Q: What does MACE-MPA-0 (machine-learned potential) give for CdZn$_2$Te$_3$ (space group P3m1)?
A: The formation energy is -0.48 eV/atom.

Q: What does PBEsol+DMFT give for Zr$_2$Fe$_2$Ir$_4$CoNi$_3$Ga$_4$ (space group Fmm2)?
A: The largest lasting moment of a d shell in the paramagnet is 2.349 μB and the largest instantaneous moment of a d shell is 2.607 μB.

Task: estimate the LAK result for AlAsSiS (space group P3m1).
Answer: hole mass (harmonic mean over directions) 0.575 m_e and median energy of the optical transitions 5.537 eV

Task: estimate the DFT-PBEsol result for hexagonal FeGe (space group P6/mmm).
Answer: bulk modulus 170 GPa
In the lab, it shows a bulk modulus of 135 GPa (hexagonal kagome parent cell, single crystal, high-pressure single-crystal XRD).

Q: What does DFT-PBEsol give for MnNi$_5$ (space group Imm2) (in the unit cell of MnPd$_5$)?
A: The mean distance to the nearest neighbour is 2.557 Å and the mean distance from the Ni site to its 12 nearest neighbours is 2.741 Å.

Task: estimate the MS-B86bl result for Cs4Mg2Cd2Sb3As (space group Fmm2) (at 2 GPa).
Answer: calculated smallest direct gap 0.567 eV

Task: estimate the DFT-r2SCAN result for Ba$_3$ZnO$_4$ (space group Amm2).
Answer: volume 21.9 Å³/atom

Q: What does DFT-r2SCAN give for Rh$_3$Co$_2$ (space group Cmmm)?
A: The calculated band gap is 0.00 eV.

Q: What does DFT-PBEsol give for Ca$_2$AgBiS$_4$ (space group P2/m) (in the unit cell of Ca$_2$AgBiSe$_4$)?
A: The elastic Debye temperature is 191.9 K.

Task: estimate the DFT-r2SCAN result for VRe (space group Imma) (in the unit cell of VCr).
Answer: bulk modulus 491 GPa

Task: estimate the DFT-PBEsol result for NiNbO$_3$ (space group R$\bar{3}$c) (remark: doubtful: two programs disagree under PBEsol).
Answer: reflectance at 589 nm 35.90 %, extinction coefficient at 589 nm 1.867 and extinction coefficient at 193 nm 1.265

Task: estimate the GFN1-xTB (tight binding) result for C$_3$Ge$_{12}$Si (space group R3m).
Answer: volume 19.6 Å³/atom

Task: estimate the MACE-MPA-0 (machine-learned potential) result for Ti2Cu7 (space group C2/m).
Answer: volume 13.2 Å³/atom

Q: What does DFT-PBEsol give for LaMoN3 (space group P21/m) (+2% biaxial strain in the (001) plane)?
A: The volume is 16.7 Å³/atom.

Q: What does r²SCAN+rVV10 give for Fe2Sb3 (space group R-3c) (-0.75% biaxial strain in the (0001) plane) (remark: doubtful)?
A: The volume is 20.4 Å³/atom.

Q: What does DFT (LDA) give for MoPt$_3$Si$_2$ (space group P4/mmm)?
A: The volume is 14.0 Å³/atom.